Simulation summary

crystal & symmetry & method & remark & B$_0$ [GPa] & expt. \\
\hline
MnB$_4$ & P2$_1$/c & r²SCAN+rVV10 & - & 283 & bulk modulus = 254 GPa (monoclinic, Peierls-distorted, synchrotron powder X-ray diffraction in diamond anvil cell) \\
chalcopyrite ZnSnP$_2$ & - & PET-MAD, Reuss's bound at 300 K, on a structure that the potential relaxed and DFT didn't & - & 64 & bulk modulus = 69.4 GPa (chalcopyrite, 298 K) \\
inverse spinel CoFe$_2$O$_4$ & Imma & PBE+D3 & D3 may have made this false & 176 & CoFe2O4 (Fd-3m): bulk modulus = 185.7 GPa (single crystal, from measured single-crystal elastic constants) \\
cubic RbBH4 & F-43m & RPBE & - & 9 & RbBH4 (Fm-3m): bulk modulus = 14.5 GPa \\